{"compound": "InYAl₂N₄", "space_group": "P4̄2m, No. 111", "method": "PET-OMat-S (machine-learned potential)", "lowest Γ-point phonon frequency excluding acoustic modes (imaginary reported as negative) [cm-1]": 129.5}
{"compound": "body-centered cubic V", "method": "LDA", "bulk elastic modulus [GPa]": 210, "lab value": "bulk modulus 157 GPa (bcc, 298 K)"}
{"compound": "Mo2Pt3Pd", "space_group": "Pmm2", "method": "vdW-DF2", "mean atomic volume [Å3/atom]": 17}
{"compound": "Mg₃CdHg₄O₈", "space_group": "Pm, No. 6", "method": "GGA-PBEsol", "avg. NN distance at the Hg site (4 neighbors) [Å]": 2.247}
{"compound": "Ti₃Nb₃C₄", "space_group": "P3̄m1, No. 164", "method": "GGA-PBE", "DOS near EF (about ±0.2 eV) [states/eV per atom]": 0.466}
{"compound": "L10 FePt", "space_group": "P4/mmm, No. 123", "system": "(001) plane strained biaxially by -1.6%", "method": "SevenNet-0 (machine-learned potential)", "mean atomic volume [Å3/atom]": 14, "lab value": "unstrained FePt (P4/mmm): volume 13.70 Å³/atom (diffraction)"}
{"compound": "VW₂MoSi₈", "space_group": "P2/m, No. 10", "method": "r²SCAN", "minimum distance from V to its nearest neighbors [Å]": 2.559, "longest V–neighbour distance in the first coordination sphere [Å]": 2.589}
{"compound": "TaSi3C4", "space_group": "Cm", "system": "+1.5% biaxial strain in the (100) plane", "method": "AM05", "DOS near EF (about ±0.2 eV) [states/eV per atom]": 0.196}
{"compound": "ZB InAs", "system": "under uniaxial strain of +1.5% in the [111] direction", "method": "GFN1-xTB (tight binding)", "remark": "without LO-TO splitting", "highest optical phonon frequency at Γ [cm-1]": 226, "lab value": "unstrained InAs (F-43m): highest zone-centre phonon 221.8 cm⁻¹ (polycrystal, 295 K, micro-Raman)"}
{"compound": "wurtzite GaP", "method": "GGA-PBEsol", "remark": "without LO-TO splitting", "highest optical phonon frequency at Γ [cm-1]": 366, "lab value": "GaP (zincblende, F-43m): highest zone-centre phonon 365 cm⁻¹ (quoted experimental phonon frequency)"}
{"compound": "TaNb2VO10", "space_group": "P-4", "system": "-2.4% biaxial strain in the (001) plane", "method": "MACE-MPA-0 (machine-learned potential)", "remark": "doubtful", "strain energy Es [meV/atom]": 6.071, "mean in-plane stress σ∥ (positive = tensile) [GPa]": -2.346}
{"compound": "Zr₄GeSb₇", "space_group": "Pm, No. 6", "system": "(001) plane strained biaxially by +0.8%", "method": "PET-MAD-S 1.6 (machine-learned potential)", "strain energy Es [meV/atom]": 1.556, "mean in-plane stress σ∥ (positive = tensile) [GPa]": 1.290}
{"compound": "Na₂Zn₂O₃", "space_group": "P4₃2₁2, No. 96", "system": "biaxially strained by +2% in the (100) plane, cell otherwise fixed", "method": "GGA-PBEsol", "effective mass of electrons [m₀]": 0.23}
{"compound": "ordered Mg₀.₅Zn₀.₅O", "space_group": "P3m1, No. 156", "system": "P3m1 site ordering, fraction of unlike pairs = 33%", "method": "GGA-PBE", "ΔEf [eV atom⁻¹]": -2.0}
{"compound": "hexagonal GaN", "system": "[0001]–[112̄0] shear strain: +5.4%", "method": "Tersoff (force field)", "strain energy Es [meV/atom]": 8.485, "shear stress component [GPa]": 4.474}
{"compound": "ordered SnS₀.₅Te₀.₅", "space_group": "P4/mmm, No. 123", "system": "at 1 GPa", "method": "RPBE", "mean atomic volume [Å3/atom]": 30}